Computed values

formula & space group & case & experiment & theory & calculated bandgap [eV] \\
\hline
NiCuSn & P3m1, No. 156 & - & - & WC & 0.00 \\
InAlP$_{2}$ & P3m1, No. 156 & - & Al0.5In0.5P (alloy, F-43m): smallest direct gap = 2.69 eV (film, 5 K) & GW (G₀W₀@LDA) & 2.12 \\
Ba$_{2}$ZrTiO$_{6}$ & P4/mmm, No. 123 & - & Ba2ZrTiO6 (alloy, Pm-3m): band gap = 3.3 eV (diffuse reflectance) & r2SCAN meta-GGA & 2.62 \\
NbHf$_{3}$O$_{8}$ & P2/m, No. 10 & under uniaxial strain of +3% in the [010] direction & - & rSCAN & 0.00 \\
Pb8C7Ge & P3m1 & at 4 GPa & - & rev-vdW-DF2 & 0.00 \\
ScInN$_{2}$ & C2/m, No. 12 & +2.25% biaxial strain parallel to (001), zero out-of-plane strain & - & DFT-LDA & 1.72 \\
ZB gallium arsenide & - & shear strain of +4.5% between the [110] and [001] directions & unstrained GaAs (zincblende, F-43m): band gap = 1.4 eV & DFT (PBEsol) & 0.21 \\
WZ indium phosphide & - & - & InP (P63mc): band gap = 1.42 eV (nanostructure, 300 K, photoluminescence) & DFT-LDA & 0.57 \\